Computed values

r2SCAN+rVV10 run on β-K₂SO₄ finished: ρ_calc = 2.77 g/cm^3, E_compound − E_competing phases = -211 meV per atom, cohesive energy per atom = 4.43 eV atom⁻¹ [observed: density 2660 kg/m³ (323 to 373 K)]
r2SCAN+D4 run on Pt5C2O2Cl10 [P1] finished: ρ_calc = 5.22 g/cm^3
DFT-PBE run on CoPaSbAs [P4/nmm] finished: largest site-resolved magnetic moment = 0.95 Bohr magnetons, magnetization = 0.00 T, magnitude of the spin polarisation of the Fermi-level density of states = 0.0 %, E(lowest non-FM order) − E(FM) = -1 meV per magnetic atom
r2SCAN+U run on lithium manganese oxide Li₄Mn₅O₉ [C2/m] (remark: the magnetic order is undecided) finished: magnetization M = 1.2 Bohr magnetons per atom
r2SCAN+rVV10 run on KNaLaNbO5 [P4/nmm] finished: computed energy band gap = 4.0 eV
r2SCAN+U run on sodium bismuth vanadium oxide Na₃Bi₃V₂O₁₀ [Amm2] finished: formation energy from the elements = -1.8 eV atom⁻¹
DFT-r2SCAN run on BaSrYPaO6 [R3] finished: ρ_calc = 6.52 g/cm^3, E_compound − E_competing phases = 17 meV per atom, cohesive energy per atom = 6.77 eV atom⁻¹
r2SCAN+rVV10 run on Ag2PdCl6 [P-31m] finished: magnetization M = 0.0 Bohr magnetons per atom
DFT-r2SCAN run on cobalt vanadium germanide Co₂VGe [Fm-3m] finished: largest site-resolved magnetic moment = 1.20 Bohr magnetons, magnetization = 0.75 T, magnitude of the spin polarisation of the Fermi-level density of states = 100 %, E(lowest non-FM order) − E(FM) = 93.9 meV per magnetic atom
r2SCAN+U run on Na5Co2F12 [P1] finished: ρ_calc = 3.18 g/cm^3, E_compound − E_competing phases = 15 meV per atom
r2SCAN+rVV10 run on Mn2O3F [Amm2] finished: ρ_calc = 4.86 g/cm^3, cohesive energy per atom = 4.99 eV atom⁻¹
DFT-r2SCAN run on intermetallic LaYOsIr₃ [R-3m] finished: bulk modulus B = 198 GPa
DFT-r2SCAN run on indium aluminum arsenide InAl₄As₅ [I-4] finished: computed energy band gap = 1.9 eV
DFT-r2SCAN run on intermetallic HfNiAl [P-62m] finished: shear modulus = 84.4 GPa, E-modulus = 215 GPa
DFT-PBE run on Ce2Sc2Si2N [I4/mmm] finished: formation energy from the elements = -1.0 eV atom⁻¹
HSEsol run on thallium indium chloride Tl₃InCl₆ [C2/m] finished: volume per atom = 30 Å³ per atom
r2SCAN+U run on magnesium cobalt oxide Mg₅Co₂O₇ [C2/m] finished: largest site-resolved magnetic moment = 2.61 Bohr magnetons, E(lowest non-FM order) − E(FM) = -16 meV per magnetic atom
a Pourbaix diagram (r2SCAN, with tabulated energies of ions and oxides) run on Zn3SnO2N2 [Pm], pH: 7 finished: Gibbs free energy relative to the stable Pourbaix phases at 1.23 V and pH 7 = 1.41 eV atom⁻¹, fraction of non-O, non-H atoms dissolved or released as gas at pH 7 and 1.23 V = 83 %, volume of O-bearing solid corrosion products normalized to the volume of material consumed (pH 7, 1.23 V) = 0.4
DFT-PBE run on intermetallic TbMgAg [P-62m] finished: volume per atom = 24 Å³ per atom
r2SCAN+U run on CdFe2F6 [C2/m] (remark: the magnetic order is undecided) finished: largest site-resolved magnetic moment = 3.45 Bohr magnetons, magnetization = 0.00 T, E(lowest non-FM order) − E(FM) = 0.0 meV per magnetic atom
DFT-PBE run on intermetallic PdGa₅ [I4/mcm] finished: formation energy from the elements = -0.2 eV atom⁻¹
r2SCAN+U run on Li2CrF6 [P21/c] (remark: the magnetic order is undecided) finished: largest site-resolved magnetic moment = 1.64 Bohr magnetons, magnetization = 0.25 T, E(lowest non-FM order) − E(FM) = 0.0 meV per magnetic atom
r2SCAN+rVV10 run on MgLiPS₄ [I-4] finished: volume per atom = 22 Å³ per atom
DFT-PBEsol run on barium calcium molybdenum oxide Ba₂CaMoO₆ [I4/m] finished: volume per atom = 14 Å³ per atom [observed: Ba2CaMoO6 (Fm-3m): volume 14.71 Å³/atom (diffraction)]